First-principles data

DFT (LDA) gives Co1 Mn1 Ni1 V1 in No. 47 a cell volume per atom of 10.4 Å^3/atom.

EAM (force field) predicts that Ag3Ni in P4/mmm has a minimum optical phonon frequency ω<sub>min</sub> at the Γ point (imaginary modes negative) of 84.51 cm^-1.

PET-OMat-S (machine-learned potential) predicts that ScAgZn6 in Amm2 has a ΔH<sub>f</sub> of -0.14 eV per atom.

DFT-PBEsol predicts that Cl6 Fe1 In2 Pb1 in No. 148 ([11-20] axis strained by -2.4%, remaining dimensions unchanged) has a spin polarization near E<sub>F</sub> of -100 %, a max. atomic spin moment m<sub>s</sub> of 3.399 Bohr magnetons, an energy relative to the unstrained structure of 2.306 meV/atom and a uniaxial normal stress (compression negative) of -1.019 GPa.

DFT (r2SCAN) predicts that ZrIr2Co in P4/mmm (-3.6% biaxial strain in the (100) plane) has a cell volume per atom of 14.0 Å^3/atom.

DFT (r2SCAN) predicts that Co4 Ni1 Pd3 in No. 71 has a cell length a of 3.640 angstrom, a length of lattice vector b of 3.770 angstrom, a unit cell dimension c of 14.61 angstrom, a theoretical density of 10.16 g/cm³ and an average nearest-neighbor distance of 2.521 angstrom.

SevenNet-l3i5 (machine-learned potential) predicts that UWN4 in P4/mmm (+1.5% biaxial strain in the (001) plane, other dimensions held) has a minimum optical phonon frequency ω<sub>min</sub> at the Γ point (imaginary modes negative) of -251.7 cm^-1.

rev-vdW-DF2 predicts that Au2 Pb2 Sc1 Y1 in No. 156 has a cell volume per atom of 23.7 Å^3/atom.

DFT (r2SCAN) predicts that Ni5Si in Cmmm (no spin) has a cell volume per atom of 10.4 Å^3/atom.

DFT-PBEsol predicts that Cu1 Mn1 O2 in No. 2 (+1% uniaxial strain parallel to [100]) has a directionally averaged hole effective mass (harmonic mean) of 1.641 m₀, a max. atomic spin moment m<sub>s</sub> of 3.482 Bohr magnetons, an energy relative to the unstrained structure of 0.568 meV/atom and a uniaxial normal stress (compression negative) of 1.813 GPa. Experimentally, unstrained Cu1 Mn1 O2 (triclinic low-temperature crednerite (C-1 setting), P-1) has an ordered moment of 3.03 μB (for Mn, 4 K, neutron powder diffraction).

r2SCAN+D3(BJ) gives arsenic monoselenide in No. 14 (pressurized to 6 GPa) an electron effective mass of 0.43 m₀.

hybrid DFT (HSE06) gives Hf1 Ni2 Ru4 Zn1 in No. 38 (biaxially strained by -0.75% in the (001) plane) a calculated band-gap energy of 0.00 eV.